Simulation summary

AlB2-type TiB2 (P6/mmm, No. 191), -2.4% [1-100] uniaxial strain; r2SCAN meta-GGA; phonon-limited resistivity at 300 K 6 μΩ cm; vs lab value: unstrained TiB2 (P6/mmm): resistivity = 6.7 μΩ cm (single crystal, 298 K, 16.5 and 90 deg orientation to growth axis)
antifluorite Ir2P; r2SCAN meta-GGA; phonon-limited resistivity at 300 K 4 μΩ cm
NbRuPtTi (P4mm, No. 99); DFT (PBEsol); phonon-limited resistivity at 300 K 30 μΩ cm
AlWC2 (P-6m2, No. 187); r2SCAN meta-GGA; phonon-limited resistivity at 300 K 9 μΩ cm
Al (Fm-3m, No. 225), -0.75% equibiaxial strain in (001); DFT (PBEsol) (remark: doubtful: the k-mesh, or the interpolation on it, may be too coarse); phonon-limited resistivity at 300 K 2 μΩ cm; vs lab value: unstrained Al (fcc, Fm-3m): resistivity = 2.66 μΩ cm (300 K, eddy current conductivity)
IrRhNiAl3 (P4mm); DFT (PBEsol); phonon-limited resistivity at 300 K 12 μΩ cm
bcc Rb; DFT (PBEsol); phonon-limited resistivity at 300 K 14 μΩ cm; vs lab value: resistivity = 12.5 μΩ cm (bcc, 293 K)